Computed values

- Nb₂O₇SiSr₂ (space group No. 26): DD-RSH-CAM with spin-orbit coupling calculated energy band gap 2.20 eV
- N₄Si₂Ti (space group No. 164): r²SCAN atomic volume 10.4 A^3/atom
- Ba₂Br₂H₅Na₂Rb (space group No. 139): a calculation of Ce³⁺'s light (r²SCAN+U ΔSCF and a learned potential's force constants) bandwidth of each component of the Ce³⁺ emission doublet at room temperature 382 meV
- W-Co-Al compound WCo₆Al (space group No. 225), interstitial H (Hᵢ): r²SCAN single-atom hydrogen binding energy in the host 0.06 eV, volume change on inserting one H atom 0.7 Å^3, net cell magnetic moment change ΔM for one added H atom 0.44 μ_B, decrease in total magnetic moment on adding one H atom -0.44 μ_B
- Al₂BN₃ (110) (space group No. 36): r²SCAN surface formation energy 1.82 J m-2
- neodymium copper silicide (NdCu₂Si₂) (space group No. 139): r²SCAN G 80 GPa, tensile modulus 196 GPa
- Ba3Sn2O7 (space group I4/mmm): DD-r²SCANH with spin-orbit coupling bandgap difference (lowest direct − fundamental, DD-r2SCANH) 0.26 eV
- Ti-Au compound TiAu (space group No. 129): r²SCAN (remark: the magnetic order is undecided) maximum atomic magnetic moment μ_max 0.82 μ_B, spontaneous magnetization 0.00 T, Fermi-level spin polarization magnitude 4 %, energy of the lowest non-ferromagnetic order relative to the ferromagnetic state -9 meV per magnetic atom [experiment: TiAu (orthorhombic Pmma): ordered moment = 0.15 μB (for Ti, neutron diffraction)]
- scandium zirconium nitride (ScZr₃N₅) (space group No. 8), (010) surface plane: r²SCAN surface formation energy 2.38 J m-2
- HfLa₃Mg₃O₁₂Ta (space group No. 1): r²SCAN net spin moment 0.00 μB/atom
- Cr₂GeO₆ (space group No. 136): r²SCAN G 130 GPa, tensile modulus 335 GPa
- NdCu3Ni4O12 (space group Im-3), (110) surface: r²SCAN surface formation energy 1.65 J m-2